Q: What does HSE06 hybrid DFT give for h-TiAl<sub>2</sub>?
A: The lowest optical phonon at the zone centre (negative if imaginary) is 223.8 cm⁻¹.

Q: What does r2SCAN meta-GGA give for hexagonal Cu<sub>2</sub>Sb (P6<sub>3</sub>/mmc)?
A: The energy of formation is 0.19 eV/atom.
When Cu2Sb (P4/nmm) is measured, the formation enthalpy is -2.75 kcal/mol.

Q: What does PET-OMat-S (machine-learned potential) give for cubic TaCr<sub>2</sub>Mn (F-43m) (+2.4% biaxial strain in the (111) plane, other dimensions held) (remark: without LO-TO splitting)?
A: The top optical phonon is 262 cm-1.

Q: What does HSE06 hybrid DFT give for monoclinic SrAsH (P2<sub>1</sub>/m)?
A: The volume is 22.4 Å³/atom.

Task: estimate the PET-OMat-S (machine-learned potential) result for rhombohedral Rh<sub>4</sub>SiP (R-3m).
Answer: shear modulus (Hill average) 68.94 GPa, Young's modulus (Hill average) 187.1 GPa, elastic constant C11 306.2 GPa, elastic constant C12 154.9 GPa, elastic constant C13 193.5 GPa and elastic constant C33 269.2 GPa

Task: estimate the HSE06 hybrid DFT result for Cu3Ga2Al (P4/mmm).
Answer: energy of formation -0.07 eV/atom

Task: estimate the HSE06 hybrid DFT result for tetragonal PbO<sub>2</sub> (I4<sub>1</sub>/amd).
Answer: calculated band gap 0.61 eV
As measured, PbO2 (β, P42/mnm) has an optical gap of 1.7 eV.

Q: What does DFT-LDA give for fluorite-type NiSi<sub>2</sub> (+3.6% biaxial strain in the (111) plane)?
A: The volume is 13.3 Å³/atom.
In the lab, unstrained NiSi2 (Fm-3m) shows a volume of 13.17 Å³/atom (diffraction).

Q: What does DFT-LDA give for orthorhombic W<sub>2</sub>IrRh<sub>5</sub> (Amm2)?
A: The density of states within about 0.4 eV of the Fermi level is 0.697 states/eV per atom.

Task: estimate the DFT (PBEsol) result for Li2Mg2TlGaO6 (C2) (+1.5% biaxial strain in the (001) plane).
Answer: energy relative to the unstrained cell 3.793 meV/atom and mean in-plane stress, positive in tension 3.972 GPa

Q: What does DFT (PBEsol) give for orthorhombic Au<sub>5</sub>Al (Cmmm)?
A: The lowest optical phonon at the zone centre (negative if imaginary) is 50.66 cm⁻¹.

Q: What does r2SCAN meta-GGA give for CaSnTe2 (P4/mmm) (-4.5% biaxial strain in the (001) plane)?
A: The strain normal to the (001) plane is 0.965 %.